copper antimony disulfide (CuSbS$_2$) (#160), P = 8 GPa by DFT-PBEsol -> atomic volume 19 Å^3/atom [experiment: CuSbS2 (Pnma) at ambient pressure: volume = 20.70 Å³/atom (diffraction)]
AuNiBi$_2$ (#164) by DFT-PBE -> atomic volume 23 Å^3/atom
CaCoNiAs$_2$ (#119), -1% biaxial strain parallel to (110) by MACE-MPA-0 (machine-learned potential) -> atomic volume 16 Å^3/atom
iron (Fe) (#139), -1% biaxial strain parallel to (001) by DFT-PBEsol -> atomic volume 10 Å^3/atom [experiment: unstrained Fe (Im-3m): volume = 11.77 Å³/atom (300 K, diffraction)]
Al$_2$Zr$_2$O$_7$ (#12), P = 8 GPa by DFT-r2SCAN -> atomic volume 12 Å^3/atom
zirconium diselenide (ZrSe$_2$) (#164) by CHGNet 0.3.0+D3(BJ) (machine-learned potential) -> atomic volume 25 Å^3/atom
Pd3Sn (P-6m2), +1.2% biaxial strain in the (0001) plane by SevenNet-0 (machine-learned potential) -> atomic volume 18 Å^3/atom [experiment: unstrained Pd3Sn (Pm-3m): volume = 15.61 Å³/atom (diffraction)]
CdSn$_3$Te$_4$ (#215) by SevenNet-l3i5 (machine-learned potential) -> atomic volume 45 Å^3/atom
WVO4 (P21/c), spins ferromagnetic by DFT-PBE -> atomic volume 11 Å^3/atom
ordered ZnSe$_{0.5}$Te$_{0.5}$ (#160) by DFT-PBEsol -> atomic volume 25 Å^3/atom
α-bismuth ferrite, P = 4.5 GPa by DFT-PBE -> atomic volume 12 Å^3/atom [experiment: BiFeO3 (R3c) at ambient pressure: volume = 12.48 Å³/atom (diffraction)]
HfZrGe$_2$O$_8$ (#82), -0.8% biaxial strain parallel to (001) by MACE-MPA-0+D3(BJ) (machine-learned potential) -> atomic volume 10 Å^3/atom